Ni2AuInBi (P3m1); LAK (remark: doubtful: it includes the strain energy of another functional's geometry); formation energy 0.11 eV/atom
Ga4Se3S (P3m1); r²SCAN+D3(BJ); formation energy -0.72 eV/atom
CoAs (cobalt monoarsenide) (P63/mmc); MACE-MPA-0 (machine-learned potential); formation energy -0.26 eV/atom [experiment: CoAs (Pnma): formation enthalpy -40.6 kJ/mol (298.15 K)]
PdCoOTe (R3m); DFT (r2SCAN) (remark: doubtful: it includes the strain energy of another functional's geometry); formation energy -0.32 eV/atom
Sn3NiTe4 (R3m); DFT-LDA; formation energy -0.10 eV/atom
TiVO4 (I-4m2); DFT (PBE); formation energy -2.68 eV/atom
spinel cadmium aluminum oxide (Fd-3m); MACE-MPA-0+D3(BJ) (machine-learned potential); formation energy -2.64 eV/atom [experiment: formation enthalpy -1917 kJ/mol (298 K, Kubaschewski's thermochemical tables)]
CaSrHf2O6 (Amm2); SevenNet-l3i5 (machine-learned potential); formation energy -3.32 eV/atom
gamma-gallium monoselenide (R3m); vdW-DF-C09; formation energy -0.59 eV/atom [experiment: GaSe (phase not stated): formation enthalpy -38 kcal/mol (298 K)]
W6PtAg (Pm-3); DFT (PBE) (remark: doubtful: it includes the strain energy of another functional's geometry); formation energy 0.30 eV/atom
CoTiSn (P63/mmc); DFT (PBE); formation energy -0.31 eV/atom
wurtzite SiGe; SCAN; formation energy 0.05 eV/atom
PbSrTi2O6 (P4/mmm); SevenNet-0 (machine-learned potential); formation energy -2.76 eV/atom
InGaSe2 (P-6m2); SevenNet-l3i5+D3(BJ) (machine-learned potential); formation energy -0.50 eV/atom
Li2In2SeS3 (C2); DFT (r2SCAN); formation energy -1.12 eV/atom
C3Si5 (P3m1); revPBE (remark: doubtful: it includes the strain energy of another functional's geometry); formation energy 0.56 eV/atom
WPBi (Pmn21); DFT (PBE); formation energy 0.28 eV/atom
InSe (indium(II) selenide) (I4/mcm); PET-OMAD-S (machine-learned potential); formation energy -0.42 eV/atom [experiment: InSe (rhombohedral, R3m): formation enthalpy -118 kJ/mol (298 K)]
ScMn6Sn6 (P6/mmm); DFT (PBE); formation energy -0.12 eV/atom
LiZnF3 (Pnma); DFT (r2SCAN); formation energy -2.82 eV/atom
CaNi2Ga3 (Cmcm); DFT (PBE); formation energy -0.48 eV/atom
GeSSe (C2/m); PET-MAD-S 1.6+D3(BJ) (machine-learned potential); formation energy -0.27 eV/atom
Mg3ZnSi4P8 (P1); DFT (PBEsol); formation energy -0.38 eV/atom
Pt4S3Se2Te3 (P3m1); DFT (r2SCAN) (remark: doubtful: it includes the strain energy of another functional's geometry); formation energy 0.05 eV/atom
tetragonal perovskite barium metatitanate; DFT (PBE); formation energy -3.08 eV/atom [experiment: formation enthalpy -1659.8 kJ/mol (298 K)]
Bi2Te3 (dibismuth tritelluride) (R-3m); DFT (r2SCAN) (remark: doubtful: it includes the strain energy of another functional's geometry); formation energy -0.26 eV/atom [experiment: formation enthalpy -79 kJ/mol (trigonal)]
YSc2GaN4 (R-3m); DFT (PBEsol); formation energy -1.49 eV/atom
In3B5N8 (C2); PET-OMat-S (machine-learned potential); formation energy -0.38 eV/atom
Sc2In2AlN5 (R3m); PET-OMat-S+D3(BJ) (machine-learned potential); formation energy -1.01 eV/atom
MnCoNi6 (P4/mmm); optB86b-vdW (remark: doubtful: it includes the strain energy of another functional's geometry); formation energy -0.03 eV/atom
ScTe (scandium monotelluride) (P63/mmc); DFT (PBEsol); formation energy -1.21 eV/atom
Au8S (F-43m); r²SCAN+D3(BJ) (remark: doubtful: it includes the strain energy of another functional's geometry); formation energy 0.29 eV/atom